formula  symmetry  method  volume [Å³ per atom]  experiment
GaITe  No. 58  r²SCAN+D4  35  -
AgSn4Se5  I4/m  r²SCAN+rVV10  25  -
LaOS  No. 64  r2SCAN  20  volume 19.43 Å³/atom (diffraction)
B₃C₃Sc₂  No. 193  r2SCAN  9  -
Al₃O₆Ru  No. 146  r2SCAN  9  -
AlHfRe₃Sc  No. 160  r2SCAN  17  -
GaNiPt₂  No. 139  r2SCAN  14  -
Nb₄O₁₄Rh₃  No. 136  r2SCAN  11  -
Bi₂InLuS₆  No. 31  r²SCAN+rVV10  24  -
B₄Co₃  No. 71  r2SCAN  8  -
BSi₅W₃  No. 63  r2SCAN  13  -
Ag₂₄F₄₈Ni₇Sr  No. 2  r²SCAN+U  14  -
As₂CaMg₂  No. 164  r2SCAN  23  volume 23.26 Å³/atom (diffraction)
Sn7Ge15IrO44(AsO4)  P1  r²SCANh  13  -
Lu₃Pd₄Y₄  No. 127  r2SCAN  24  -
Ca₄Ga₁₂Ir  No. 229  r2SCAN  19  -
AlZrTaO6  P321  r2SCAN  11  -
La2Pd  Pnma  r2SCAN  29  -
CaIr₁₅La₁₅O₄₈Th  No. 1  r²SCANh  13  -
Cu3AuP4N8  P-4  r2SCAN  10  -
As₄BrC₁₂F₃₁N₁₂  No. 1  HSE06+D3  14  -
Bi₈La₆O₂₁  No. 12  HSE06  19  -
InSbTe₄  No. 10  r²SCAN+rVV10  31  -
Cs₂H₆KY  No. 166  r2SCAN  24  -
N₁₆ScZr₁₁  No. 6  r2SCAN  12  -
ordered Sn₀.₁₂₅Ge₀.₅Si₀.₃₇₅  No. 215  r2SCAN  23  -
Pd2IrO6  P42/mnm  PBEsol  11  -
zinc(II) selenide  No. 58  r²SCAN+rVV10  23  ZnSe (F-43m): volume 22.76 Å³/atom (diffraction)
BaBi₂Tc₄Ti₆  No. 123  r2SCAN  20  -
C₂Hf₂NNb  No. 71  r2SCAN  12  -
AlCs₃P₂  No. 12  r²SCAN+rVV10  38  AlCs3P2 (P21/c): volume 37.80 Å³/atom (diffraction)
Ba₂MnO₆Ti  No. 160  r2SCAN  13  -